Task: estimate the r2SCAN meta-GGA result for monoclinic ZnCd3S4 (Pm).
Answer: conduction-band effective mass 0.17 mₑ

Q: What does HSE06 hybrid DFT give for trigonal Pb3SrTa2O9 (P-3m1) (using the Ba3SrTa2O9 cell parameters)?
A: The theoretical band gap is 3.75 eV.

Task: estimate the SevenNet-0 (machine-learned potential) result for monoclinic MgHg2Se3 (Cc).
Answer: bulk elastic modulus 43 GPa

Q: What does MACE-MPA-0 (machine-learned potential) give for tetragonal Bi2HfN2S2 (I4/mmm)?
A: The E_f is -0.41 eV atom⁻¹.

Q: What does PET-OMat-S (machine-learned potential) give for Ni2AgSb (P4/mmm)?
A: The bulk elastic modulus is 124 GPa.

Task: estimate the HSE06 hybrid DFT result for Ag2CdSnSe4 (Aem2).
Answer: theoretical band gap 0.00 eV

Q: What does HSE06 hybrid DFT give for tetragonal La3Mg4Lu (P4/mmm) (+2.25% equibiaxial strain in (001), other strain components zero)?
A: The theoretical band gap is 0.00 eV.

As measured, unstrained CuNbO3 (C2/m) has a volume of 13.54 Å³/atom (diffraction).
Task: estimate the PET-MAD-S 1.6 (machine-learned potential) result for monoclinic CuNbO3 (C2/m) (ε_[001] = +1%, uniaxial).
Answer: volume 13.7 Å³/atom

Task: estimate the rev-vdW-DF2 result for LaNa3Te3 (R-3).
Answer: theoretical direct band gap 2.335 eV

Q: What does DFT-LDA give for monoclinic Y3LuC3 (Cc) (remark: doubtful: it includes the strain energy of another functional's geometry)?
A: The E_f is -0.31 eV atom⁻¹.

Task: estimate the HSE06 hybrid DFT result for Y4Ir7Pb6 (Im-3m).
Answer: average DOS within approximately ±0.4 eV of the Fermi level 0.293 states/eV per atom

Task: estimate the DFT-LDA result for trigonal NbSeS (P-3m1) (P-3m1 chemical order, 38% hetero-pairs).
Answer: average DOS within approximately ±0.4 eV of the Fermi level 0.557 states/eV per atom

Task: estimate the DFT (PBEsol) result for tetragonal Cu2SnP2 (I-42d).
Answer: reflectivity at 589 nm 52.99 %, RI at 589 nm 5.145, imaginary part of the refractive index at 589 nm 2.454, RI at 193 nm 1.434 and imaginary part of the refractive index at 193 nm 2.395

Task: estimate the PET-OMat-S (machine-learned potential) result for tetragonal RhNi6Ag (P4/mmm).
Answer: wavenumber of the lowest-lying optical phonon at the Brillouin zone centre (negative if imaginary) 114.8 cm^-1

Q: What does r2SCAN meta-GGA give for orthorhombic InPbBi (Pnma)?
A: The volume is 30.4 Å³/atom.

Q: What does WC give for orthorhombic HfCoSi (Pnma) (+2% equibiaxial strain in (010))?
A: The average DOS within approximately ±0.4 eV of the Fermi level is 0.690 states/eV per atom.